Calculated properties

compound, space group, method, atomic volume [Å³ per atom], observed
TaS2, "P63mc, No. 186", PBE+D3(BJ), 18.6, TaS2 (Fmm2): volume 35.06 Å³/atom (diffraction)
AgCoAlF6, "P321, No. 150", PBE+U, 12.8, -